Relaxed structures from a DFT study of vanadium (V, which isn't a vacancy) on Al's site in AlSb (F-43m)

They can include metastable forms and reference structures, such as a clean host or a free molecule. Learned potentials proposed many of the starting structures, and made any amorphous part.

A periodic cell (Al26Sb27V, charge +2, net moment 2 μB), relaxed in HSE06:
54
Lattice="9.2372 0 -9.2372 0 9.2372 -9.2372 9.2372 9.2372 0" pbc="T T T"
Sb 10.762 10.767 -16.951
Sb 13.844 13.826 -16.937
Sb 16.889 16.896 -16.888
Al 9.234 6.158 -15.378
Al 12.309 9.277 -15.403
Al 15.397 12.332 -15.396
Sb 10.778 7.693 -13.862
Sb 7.689 10.778 -13.857
Sb 13.853 10.77 -13.859
Sb 10.778 13.827 -13.866
Sb 13.857 16.919 -13.854
Sb 16.936 13.832 -13.846
Al 9.241 3.087 -12.308
Al 6.159 6.163 -12.315
Al 12.316 6.186 -12.315
Al 9.231 9.26 -12.324
Al 15.396 9.278 -12.314
Al 12.317 12.331 -12.313
Sb 10.78 4.618 -10.781
Sb 7.694 7.688 -10.778
Sb 13.863 7.691 -10.777
Sb 4.621 10.782 -10.788
Sb 10.775 10.761 -10.772
Sb 16.937 10.782 -10.772
Sb 13.866 13.831 -10.771
Sb 7.699 13.854 -10.777
Sb 10.829 16.897 -10.817
Al 6.167 3.087 -9.228
Al 12.302 3.085 -9.241
Al 3.099 6.156 -9.234
Al 9.236 6.175 -9.237
Al 15.378 6.156 -9.231
Al 6.148 9.262 -9.242
Al 12.327 9.261 -9.229
Al 9.239 12.34 -9.235
V 9.225 18.391 -9.248
Sb 7.696 4.617 -7.69
Sb 4.617 7.692 -7.691
Sb 10.78 7.686 -7.695
Sb 7.702 10.761 -7.699
Sb 13.856 10.779 -7.684
Sb 10.778 13.854 -7.692
Al 3.078 3.1 -6.154
Al 9.238 3.085 -6.168
Al 6.163 6.185 -6.153
Al 12.318 6.165 -6.157
Al 6.142 0.011 -6.141
Al 9.244 9.259 -6.147
Sb 4.618 4.623 -4.618
Sb 7.7 7.692 -4.607
Sb 10.787 10.777 -4.614
Al 3.098 0.012 -3.093
Al 6.161 3.107 -3.08
Al 9.248 6.159 -3.092

A periodic cell (Al26Sb27V, net moment 2 μB), relaxed in DD-RSH-CAM:
54
Lattice="9.2372 0 -9.2372 0 9.2372 -9.2372 9.2372 9.2372 0" pbc="T T T"
Sb 10.764 10.777 -16.95
Sb 13.846 13.846 -16.936
Sb 16.882 16.889 -16.883
Al 9.243 6.147 -15.371
Al 12.311 9.264 -15.402
Al 15.394 12.317 -15.393
Sb 10.782 7.712 -13.857
Sb 7.703 10.789 -13.853
Sb 13.854 10.781 -13.858
Sb 10.777 13.845 -13.865
Sb 13.856 16.932 -13.855
Sb 16.935 13.851 -13.847
Al 9.236 3.084 -12.306
Al 6.163 6.157 -12.31
Al 12.317 6.169 -12.316
Al 9.238 9.24 -12.316
Al 15.395 9.264 -12.312
Al 12.319 12.315 -12.316
Sb 10.781 4.628 -10.777
Sb 7.701 7.702 -10.774
Sb 13.857 7.71 -10.778
Sb 4.625 10.789 -10.772
Sb 10.778 10.781 -10.776
Sb 16.939 10.787 -10.77
Sb 13.864 13.849 -10.775
Sb 7.701 13.862 -10.773
Sb 10.831 16.888 -10.827
Al 6.164 3.081 -9.235
Al 12.307 3.077 -9.235
Al 3.104 6.147 -9.227
Al 15.372 6.144 -9.241
Al 9.237 6.157 -9.235
Al 6.16 9.239 -9.236
Al 12.316 9.24 -9.234
Al 9.239 12.316 -9.235
V 9.228 18.378 -9.247
Sb 7.695 4.625 -7.692
Sb 4.62 7.711 -7.69
Sb 10.777 7.701 -7.698
Sb 7.699 10.781 -7.694
Sb 13.852 10.789 -7.698
Sb 10.776 13.863 -7.697
Al 3.077 3.088 -6.155
Al 9.243 3.076 -6.169
Al 6.16 6.169 -6.154
Al 12.313 6.154 -6.161
Al 9.239 9.238 -6.155
Al 6.144 0.025 -6.142
Sb 4.62 4.628 -4.617
Sb 7.694 7.711 -4.611
Sb 10.772 10.789 -4.618
Al 3.095 0.025 -3.091
Al 6.162 3.088 -3.078
Al 9.236 6.143 -3.101

A periodic cell (Al26Sb27V, charge -1, net moment 3 μB), relaxed in DD-RSH-CAM:
54
Lattice="9.2372 0 -9.2372 0 9.2372 -9.2372 9.2372 9.2372 0" pbc="T T T"
Al 15.399 15.404 -18.453
Al 12.337 12.322 -18.446
Sb 13.865 13.867 -16.933
Sb 16.922 16.929 -16.942
Sb 10.903 10.848 -16.806
Al 9.265 12.321 -15.372
Al 15.395 12.318 -15.392
Al 12.318 15.392 -15.394
Al 18.439 15.408 -15.409
Al 15.401 18.442 -15.407
Sb 10.771 7.688 -13.855
Sb 7.69 10.776 -13.865
Sb 13.86 10.781 -13.852
Sb 16.937 13.863 -13.858
Sb 13.857 16.936 -13.855
Sb 10.779 13.866 -13.846
Al 12.301 6.144 -12.307
Al 9.234 9.237 -12.322
Al 6.16 12.312 -12.313
Al 12.319 12.316 -12.316
Al 18.435 12.301 -12.322
Al 9.26 15.404 -12.313
Al 15.393 15.39 -12.317
Al 12.305 18.442 -12.311
Sb 16.861 10.781 -10.85
Sb 10.768 4.589 -10.775
Sb 7.7 7.696 -10.773
Sb 13.85 7.69 -10.78
Sb 4.608 10.776 -10.782
Sb 10.773 10.777 -10.775
Sb 7.694 13.869 -10.782
Sb 13.853 13.86 -10.774
Sb 10.773 16.927 -10.789
Al 15.391 12.3 -9.274
Al 12.304 15.407 -9.27
V 9.28 0.122 -9.198
Al 9.236 6.139 -9.236
Al 6.151 9.236 -9.238
Al 12.321 9.236 -9.237
Al 9.235 12.328 -9.238
Sb 7.699 4.588 -7.704
Sb 4.617 7.688 -7.699
Sb 10.773 7.697 -7.701
Sb 7.698 10.777 -7.7
Sb 13.862 10.779 -7.695
Sb 10.775 13.874 -7.698
Al 6.167 6.144 -6.171
Al 9.238 9.236 -6.152
Al 12.307 12.314 -6.167
Al 3.116 9.228 -6.117
Sb 4.615 4.616 -4.622
Sb 7.694 7.69 -4.623
Sb 10.779 10.778 -4.611
Al 6.132 9.235 -3.105

A periodic cell (Al26Sb27V, charge -2, net moment 4 μB), relaxed in DD-RSH-CAM:
54
Lattice="9.2372 0 -9.2372 0 9.2372 -9.2372 9.2372 9.2372 0" pbc="T T T"
Al 12.326 12.301 -18.437
Al 15.413 15.409 -18.434
Sb 13.865 13.859 -16.94
Sb 16.942 16.95 -16.933
Sb 10.879 10.804 -16.831
Al 9.273 12.301 -15.385
Al 12.315 15.374 -15.395
Al 18.443 15.408 -15.41
Al 15.404 18.434 -15.4
Sb 10.777 7.69 -13.854
Sb 7.695 10.777 -13.858
Sb 13.852 10.777 -13.858
Sb 16.942 13.867 -13.87
Sb 13.856 16.931 -13.854
Sb 10.769 13.86 -13.846
Al 12.307 6.142 -12.3
Al 9.241 9.227 -12.317
Al 6.169 12.319 -12.307
Al 12.32 12.303 -12.321
Al 18.442 12.312 -12.334
Al 9.279 15.411 -12.295
Al 15.398 15.375 -12.313
Al 12.312 18.435 -12.305
Sb 16.809 10.834 -10.902
Sb 10.773 4.594 -10.77
Sb 7.7 7.699 -10.774
Sb 13.859 7.692 -10.77
Sb 4.617 10.779 -10.778
Sb 10.776 10.785 -10.774
Sb 7.703 13.883 -10.771
Sb 13.84 13.866 -10.77
Sb 10.779 16.952 -10.763
V 9.214 0.16 -9.255
Al 15.378 12.312 -9.269
Al 12.303 15.408 -9.266
Al 9.237 6.138 -9.237
Al 6.158 9.227 -9.232
Al 12.32 9.229 -9.239
Al 9.238 12.319 -9.235
Sb 7.705 4.595 -7.701
Sb 4.622 7.689 -7.696
Sb 10.776 7.699 -7.699
Sb 7.7 10.786 -7.697
Sb 13.862 10.776 -7.692
Sb 10.776 13.877 -7.698
Al 6.177 6.143 -6.167
Al 9.235 9.229 -6.154
Al 6.155 12.303 -6.152
Al 12.311 12.313 -6.163
Al 3.111 9.218 -6.126
Sb 4.62 4.627 -4.619
Sb 7.705 7.694 -4.614
Sb 10.782 10.776 -4.611
Al 6.12 9.218 -3.116

A periodic cell (Al26Sb27V, charge +2), relaxed in DD-RSH-CAM:
54
Lattice="9.2372 0 -9.2372 0 9.2372 -9.2372 9.2372 9.2372 0" pbc="T T T"
Sb 10.696 10.71 -17.025
Sb 13.849 13.846 -16.927
Sb 16.905 16.937 -16.905
Sb 13.853 10.798 -13.855
Sb 10.784 13.847 -13.864
Sb 13.855 16.917 -13.856
Sb 10.784 7.714 -13.841
Sb 7.715 10.78 -13.826
Sb 16.927 13.85 -13.847
Al 6.173 6.167 -12.299
Al 9.246 9.234 -12.296
Al 12.308 12.311 -12.31
Sb 10.774 4.644 -10.773
Sb 7.702 7.704 -10.772
Sb 13.843 7.712 -10.783
Sb 4.653 10.781 -10.76
Sb 10.779 10.783 -10.778
Sb 7.705 13.84 -10.769
Sb 13.863 13.848 -10.784
Sb 10.812 16.938 -10.799
Sb 17 10.732 -10.704
Al 6.148 3.096 -9.175
Al 3.111 6.14 -9.172
Al 9.237 6.176 -9.236
Al 6.179 9.233 -9.227
Al 12.296 9.231 -9.245
Al 9.237 12.297 -9.237
V 9.228 18.382 -9.245
Sb 7.704 4.643 -7.698
Sb 4.635 7.714 -7.687
Sb 10.775 7.701 -7.698
Sb 7.695 10.784 -7.694
Sb 13.821 10.777 -7.71
Sb 10.77 13.837 -7.702
Al 3.081 3.091 -6.151
Al 9.193 3.09 -6.154
Al 12.302 6.161 -6.173
Al 9.228 9.231 -6.177
Al 6.165 12.311 -6.162
Al 6.125 0.094 -6.122
Al 0.057 6.142 -6.126
Al 6.153 6.161 -6.145
Al 3.087 9.227 -6.15
Sb 4.619 4.621 -4.619
Sb 7.695 7.711 -4.625
Sb 10.761 10.775 -4.647
Al 3.116 0.094 -3.11
Al 0.053 3.095 -3.086
Al 6.157 3.095 -3.083
Al 9.19 6.138 -3.105
Al 3.09 6.16 -3.088
Al 6.147 9.227 -3.089
Al 3.087 3.094 -0.052
Al 6.128 6.139 -0.055

A periodic cell (Al26Sb27V, charge +2, net moment 2 μB), relaxed in DD-RSH-CAM with forces of up to 0.12 eV/Å left:
54
Lattice="9.2372 0 -9.2372 0 9.2372 -9.2372 9.2372 9.2372 0" pbc="T T T"
Sb 10.774 10.778 -16.939
Sb 13.844 13.826 -16.935
Sb 16.875 16.885 -16.875
Al 9.234 6.155 -15.375
Al 12.313 9.277 -15.399
Al 15.398 12.331 -15.397
Sb 10.779 7.694 -13.862
Sb 7.69 10.779 -13.857
Sb 13.853 10.773 -13.859
Sb 10.78 13.827 -13.866
Sb 13.857 16.916 -13.854
Sb 16.934 13.832 -13.846
Al 9.241 3.09 -12.311
Al 6.16 6.163 -12.314
Al 12.316 6.185 -12.315
Al 9.232 9.259 -12.324
Al 15.392 9.278 -12.318
Al 12.316 12.33 -12.312
Sb 10.78 4.618 -10.781
Sb 7.694 7.689 -10.777
Sb 13.862 7.691 -10.778
Sb 4.622 10.783 -10.788
Sb 10.774 10.761 -10.772
Sb 16.925 10.792 -10.783
Sb 13.865 13.831 -10.773
Sb 7.699 13.854 -10.778
Sb 10.842 16.885 -10.831
Al 6.164 3.091 -9.228
Al 12.305 3.088 -9.24
Al 3.102 6.154 -9.233
Al 9.236 6.174 -9.237
Al 15.374 6.153 -9.231
Al 6.148 9.261 -9.242
Al 12.327 9.26 -9.229
Al 9.239 12.339 -9.235
V 9.225 18.388 -9.249
Sb 7.696 4.618 -7.69
Sb 4.618 7.692 -7.691
Sb 10.779 7.687 -7.695
Sb 7.702 10.761 -7.699
Sb 13.855 10.78 -7.684
Sb 10.778 13.854 -7.692
Al 3.078 3.101 -6.154
Al 9.238 3.088 -6.165
Al 6.163 6.185 -6.153
Al 12.316 6.165 -6.158
Al 6.138 0.013 -6.137
Al 9.244 9.259 -6.147
Sb 4.618 4.623 -4.618
Sb 7.699 7.692 -4.607
Sb 10.786 10.777 -4.614
Al 3.102 0.014 -3.097
Al 6.161 3.107 -3.081
Al 9.248 6.155 -3.096

A periodic cell (Al26Sb27V, net moment 2 μB), relaxed in HSE06:
54
Lattice="9.2372 0 -9.2372 0 9.2372 -9.2372 9.2372 9.2372 0" pbc="T T T"
Sb 10.761 10.775 -16.951
Sb 13.843 13.847 -16.935
Sb 16.901 16.907 -16.899
Al 9.24 6.149 -15.378
Al 12.312 9.264 -15.399
Sb 10.783 7.707 -13.859
Sb 13.853 10.79 -13.858
Sb 10.777 13.847 -13.868
Sb 13.854 16.95 -13.855
Sb 7.703 10.784 -13.849
Sb 16.935 13.849 -13.845
Al 9.238 3.079 -12.309
Al 6.157 6.16 -12.316
Al 9.235 9.229 -12.315
Al 15.394 9.264 -12.317
Al 6.166 12.321 -12.31
Al 12.313 12.315 -12.315
Sb 10.784 4.627 -10.782
Sb 7.697 7.693 -10.775
Sb 13.86 7.707 -10.781
Sb 4.626 10.786 -10.772
Sb 10.776 10.772 -10.777
Sb 16.942 10.784 -10.768
Sb 13.866 13.848 -10.776
Sb 7.704 13.865 -10.768
Sb 10.813 16.905 -10.812
Al 6.164 3.078 -9.233
Al 12.306 3.075 -9.235
Al 3.095 6.149 -9.232
Al 9.236 6.149 -9.237
Al 15.378 6.149 -9.237
Al 6.156 9.229 -9.237
Al 12.314 9.229 -9.236
Al 9.236 12.308 -9.236
V 9.229 18.396 -9.246
Sb 7.691 4.627 -7.689
Sb 4.615 7.705 -7.689
Sb 10.773 7.693 -7.699
Sb 7.695 10.772 -7.697
Sb 13.848 10.782 -7.702
Sb 10.768 13.864 -7.705
Al 6.152 0.026 -6.151
Al 9.24 3.075 -6.167
Al 12.316 6.16 -6.158
Al 9.235 9.23 -6.159
Al 6.159 12.316 -6.16
Al 12.307 12.319 -6.165
Al 6.152 6.16 -6.15
Sb 4.616 4.611 -4.618
Sb 7.692 7.706 -4.613
Sb 10.77 10.782 -4.625
Al 3.085 0.027 -3.083
Al 9.237 6.146 -3.096
Al 3.084 6.162 -3.083

A periodic cell (Al26Sb27V, charge -1, net moment 3 μB), relaxed in DD-RSH-CAM with forces of up to 0.10 eV/Å left:
54
Lattice="9.2372 0 -9.2372 0 9.2372 -9.2372 9.2372 9.2372 0" pbc="T T T"
Al 12.322 12.327 -18.456
Al 15.392 15.393 -18.456
Sb 16.92 16.917 -16.961
Sb 13.857 13.858 -16.943
Sb 10.878 10.876 -16.817
Al 12.331 9.245 -15.373
Al 9.24 12.325 -15.383
Al 15.386 12.314 -15.39
Al 12.316 15.384 -15.397
Al 18.428 15.402 -15.407
Al 15.413 18.445 -15.42
Sb 10.762 7.696 -13.867
Sb 7.687 10.779 -13.862
Sb 10.77 13.845 -13.868
Sb 16.938 13.848 -13.851
Sb 13.868 16.937 -13.868
Sb 13.862 10.766 -13.848
Al 12.301 6.166 -12.309
Al 9.236 9.241 -12.32
Al 15.396 9.255 -12.315
Al 6.149 12.31 -12.308
Al 12.32 12.313 -12.323
Al 18.433 12.292 -12.303
Al 9.244 15.368 -12.346
Al 15.396 15.386 -12.316
Al 12.306 18.434 -12.32
Sb 10.766 4.606 -10.781
Sb 7.699 7.702 -10.774
Sb 13.859 7.699 -10.777
Sb 16.922 10.75 -10.794
Sb 4.595 10.77 -10.776
Sb 10.775 10.784 -10.772
Sb 13.873 13.837 -10.77
Sb 7.69 13.864 -10.783
Sb 10.768 16.869 -10.84
Al 15.417 12.282 -9.27
Al 12.31 15.389 -9.283
Al 9.237 6.148 -9.234
Al 6.152 9.241 -9.235
Al 12.325 9.24 -9.234
V 0.12 9.276 -9.192
Al 9.24 12.333 -9.236
Sb 7.688 4.611 -7.703
Sb 4.597 7.7 -7.715
Sb 10.775 7.702 -7.698
Sb 7.702 10.785 -7.698
Sb 13.862 10.788 -7.691
Sb 10.778 13.879 -7.693
Al 3.075 3.089 -6.156
Al 6.154 6.169 -6.172
Al 9.24 9.24 -6.149
Sb 4.619 4.636 -4.613
Sb 7.694 7.698 -4.618
Sb 10.779 10.786 -4.607

A periodic cell (Al26Sb27V, charge -1, atomic moments summing to 2.4 μB), relaxed in r2SCAN+rVV10:
54
Lattice="9.2372 0 -9.2372 0 9.2372 -9.2372 9.2372 9.2372 0" pbc="T T T"
Al 12.317 12.311 -18.454
Al 15.398 15.399 -18.457
V 9.31 9.3 -18.434
Sb 16.941 16.942 -16.984
Sb 10.854 10.817 -16.852
Sb 13.856 13.854 -16.946
Al 12.327 9.237 -15.378
Al 9.252 12.311 -15.394
Al 15.386 12.316 -15.391
Al 12.318 15.38 -15.398
Al 18.436 15.412 -15.417
Al 15.412 18.451 -15.418
Sb 10.761 7.692 -13.863
Sb 7.694 10.776 -13.864
Sb 13.854 10.765 -13.859
Sb 10.772 13.846 -13.866
Sb 16.944 13.849 -13.858
Sb 13.861 16.934 -13.862
Al 12.301 6.166 -12.304
Al 9.236 9.238 -12.316
Al 15.39 9.252 -12.325
Al 6.16 12.315 -12.311
Al 12.322 12.313 -12.327
Al 18.438 12.287 -12.302
Al 9.257 15.388 -12.329
Al 15.401 15.384 -12.319
Al 12.305 18.447 -12.308
Sb 10.768 4.597 -10.78
Sb 7.699 7.693 -10.769
Sb 13.861 7.701 -10.776
Sb 16.924 10.725 -10.791
Sb 4.61 10.776 -10.778
Sb 10.776 10.785 -10.773
Sb 13.867 13.844 -10.774
Sb 7.696 13.869 -10.783
Sb 10.738 16.923 -10.791
Al 15.415 12.284 -9.268
Al 12.305 15.405 -9.28
Al 9.239 6.143 -9.233
Al 6.155 9.241 -9.232
Al 12.321 9.238 -9.234
Al 9.239 12.334 -9.236
Sb 7.69 4.603 -7.701
Sb 4.604 7.695 -7.71
Sb 10.773 7.696 -7.693
Sb 7.703 10.786 -7.696
Sb 13.86 10.785 -7.695
Sb 10.781 13.877 -7.697
Al 3.078 3.09 -6.159
Al 6.157 6.165 -6.167
Al 9.24 9.242 -6.146
Sb 4.616 4.633 -4.609
Sb 7.697 7.696 -4.615
Sb 10.784 10.787 -4.608
